Computed values

Compound; Space group; System; Theory; Average volume per atom [Å³/atom]; lab value
BiGaF6; R-3; -; PET-OMAD-S (machine-learned potential); 15.6; -
CdZn2SSe2; Cm; -; Stillinger-Weber (force field); 23.4; -
ZnMg₂O₃; Cmc2₁, orthorhombic; -; BEEF-vdW; 12.4; -
ordered Mo₂Si₀.₂₅Ge₀.₇₅; P422, tetragonal; -; DFT (r2SCAN); 15.1; -
Al₂GeTe; I4̄2d, tetragonal; -; PET-OMAD-S (machine-learned potential); 26.5; -
Si₅C₃; R3m, rhombohedral; -2% strain applied along the [0001] axis; DFT (r2SCAN); 12.3; -
Ti₂Hf₂N₃; Imm2, orthorhombic; -; MACE-MPA-0 (machine-learned potential); 12.2; -
Cu₂LiAsS₄; I4̄2m, tetragonal; -; SevenNet-0 (machine-learned potential); 19.3; -
IrZr₂; I4/mmm, tetragonal; -; DFT (LDA); 18.3; -
NiZr₂As₄; P4̄m2, tetragonal; -; hybrid DFT (HSE06); 17.7; -
CaSn2Se3; I4/mmm; -; hybrid DFT (HSE06); 27.0; -
Ir₂B₃; P6₃/mmc, hexagonal; -; hybrid DFT (HSE06); 10.0; -
ordered Rb₀.₅Na₀.₅MgAs; P4mm, tetragonal; -; PET-OMAD-S (machine-learned potential); 26.2; -
SnGa₂I₆; R3, rhombohedral; -; SevenNet-0+D3(BJ) (machine-learned potential); 39.3; -
GaLiSe₂; P4̄m2, tetragonal; -; SevenNet-l3i5 (machine-learned potential); 23.8; GaLiSe2 (Pna21): volume 22.98 Å³/atom (diffraction)
PbLaAgSeTe2; Cmcm; -; DFT (LDA); 28.2; -
Sr2LuAgF8; I4/mmm; -; DFT (r2SCAN); 15.0; -
Sc3HfCu2; P4/mmm; -; DFT (PBEsol); 18.4; -
CuAgBa₂; R3m, rhombohedral; -2% equibiaxial strain in (112̄0); DFT (PBEsol); 35.6; -
Hg₂Pt₃; P3̄m1, trigonal; -; DFT (PBEsol); 16.8; -
TaNb2Mo5; I4/mmm; -1% biaxial strain in the (001) plane; hybrid DFT (HSE06); 16.0; -
SiGe₅; P6₃mc, hexagonal; -; PET-OMAD-S (machine-learned potential); 22.2; -
Y2S2Se; Immm; -; r2SCAN+D3(BJ); 27.2; -
Sr₃Na₃AsSb₂; P6̄2m, hexagonal; -; hybrid DFT (HSE06); 30.4; -
MgMnPt2; Pmmm; at 3 GPa; HSE12; 15.1; -
hexagonal La₂O₃; -; -; PET-MAD-S 1.6 (machine-learned potential); 16.3; La2O3 (Ia-3): volume 18.62 Å³/atom (diffraction)
GaAl6P4As3; R3m; -1% biaxial strain in the (11-20) plane; PET-OMat-S (machine-learned potential); 21.7; -
AlGaSe₃; Cmc2₁, orthorhombic; -; HSE06+D3(BJ); 21.8; -
SrLa2SnO6; R-3; -4.5% uniaxial strain along [11-20]; PET-OMat-S (machine-learned potential); 15.9; -
Sc3Ru2Pt; P4/mmm; -; DFT (PBEsol); 16.3; -
Cu3WAs2; P-4m2; -; DFT (r2SCAN); 14.7; -
Pb3CdTe4; Pmmm; -; HISS+SOC; 32.5; -